At the PBEsol+D3 level, monoclinic SrPbCu4O6 (space group C2/m, no. 12) (remark: doubtful: it includes the strain energy of another functional's geometry) shows a formation energy of -1.00 eV/atom.
According to rev-vdW-DF2, trigonal ZrW4Se10 (space group P-3m1, no. 164) has a density of states within about 0.4 eV of the Fermi level of 0.456 states/eV per atom.
According to r²SCAN, L12 Pd3Sn ((111) plane strained biaxially by +3%, remaining dimensions unchanged) has a mean distance to the nearest neighbour of 2.862 Å, a shortest distance from Sn to its first shell of neighbours of 2.862 Å and a longest distance from Sn to its first shell of neighbours of 2.919 Å.
At the r²SCAN level, Co2Ag2CuRu (space group C2/m) shows a net magnetic moment of 0.91 μB/atom.
According to PET-MAD-S 1.6 (machine-learned potential), trigonal GaBP2 (space group P3m1, no. 156) (-0.8% (11-20) biaxial strain) has a volume of 15.5 Å³/atom.
According to OFR2, η-Mn3N2 (space group I4/mmm) (spins ferromagnetic) has a density of states within about 0.4 eV of the Fermi level of 0.624 states/eV per atom, a spin polarisation near the Fermi level of 0.18 % and a largest spin moment on one atom of 3.174 μB. Measurements on Mn3N2 (I4/mmm) find an ordered moment of 3.4 μB (for Mn, 11 K, neutron powder diffraction).
At the GGA-PBEsol level, orthorhombic WMoAuAl5 (space group Pmm2, no. 25) shows a bulk modulus of 163 GPa.
At the WC level, hexagonal InGaS3 (space group P61, no. 169) shows a mean electron effective mass of 0.22 m_e.
At the MACE-MPA-0 (machine-learned potential) level, BaAlCuS3 (space group Cmcm) shows a shear modulus (Hill average) of 28.40 GPa, a Young's modulus (Hill average) of 72.89 GPa, a Poisson's ratio (Hill average) of 0.283, a longitudinal speed of sound in a polycrystal of 4.657 km/s, a transverse speed of sound in a polycrystal of 2.560 km/s and an elastic Debye temperature of 309.4 K.
At the GGA-PBEsol level, tetragonal Zr4TiC4 (space group I4/m, no. 87) shows a bulk modulus of 192 GPa.
At the GGA-PBEsol level, tetragonal CrPt2Ni (space group I-4m2, no. 119) shows a lattice constant a of 3.713 Å, a lattice constant c of 7.657 Å, a density of 15.76 g/cm³ and a mean distance to the nearest neighbour of 2.625 Å.
According to PET-OMat-S (machine-learned potential), trigonal Co6PtGe4 (space group P3m1, no. 156) has a volume of 13.3 Å³/atom.
According to HSE, monoclinic La8Sb3As2S3 (space group C2/m, no. 12) has a calculated band gap of 0.00 eV.
According to GGA-PBEsol, orthorhombic MoPSb (space group Cmc21, no. 36) (-2.4% (100) biaxial strain) has a volume of 17.0 Å³/atom.
At the r²SCAN level, tetragonal Fe2Rh5Pt (space group I4/mmm, no. 139) (+3% (001) biaxial strain) shows a net magnetic moment of 1.06 μB/atom.
According to r²SCAN+rVV10, trigonal MoSn4C5 (space group P3m1, no. 156) has a reflectance at 589 nm of 28.33 %, a refractive index at 589 nm of 3.030, an extinction coefficient at 589 nm of 0.819, a refractive index at 193 nm of 2.183 and an extinction coefficient at 193 nm of 2.185.
At the GGA-PBEsol level, monoclinic La3Zn2Hg4 (space group C2/m, no. 12) shows a mean distance from the Hg site to its first shell of neighbours of 3.097 Å.
At the r²SCAN level, tetragonal Ca2MgAg4Zn3 (space group P-4m2, no. 115) shows a formation energy of -0.20 eV/atom.
According to PET-OMat-S (machine-learned potential), orthorhombic MgHg3S2Se2 (space group Fmm2, no. 42) has a bulk modulus of 46 GPa.
According to r²SCAN, orthorhombic MnAlGe (space group Pmmn, no. 59) (collinear uudd ordering) (remark: doubtful) has a volume of 15.4 Å³/atom. Measurements on MnAlGe (P4/nmm) find a volume of 15.15 Å³/atom (diffraction).
At the PET-OMat-S (machine-learned potential) level, tetragonal Y2Mn3CoGa4 (space group P-4m2, no. 115) (remark: not the ground state) shows a lowest optical phonon at the zone centre (negative if imaginary) of 61.30 cm⁻¹.
At the PET-MAD-S 1.6 (machine-learned potential) level, tetragonal Ge2Si (space group I4/mmm, no. 139) (starting model isostructural with MoSi2) shows a volume of 18.1 Å³/atom.
At the r²SCAN level, tetragonal Sr3Sc2Cu2O5Se2 (space group I4/mmm, no. 139) shows a calculated band gap of 2.02 eV. In experiments on it, the band gap is 2.9 eV.
According to HSE, monoclinic Cu2HgSnTe4 (space group C2, no. 5) has an energy relative to the I-42m order of 3.872 meV/atom.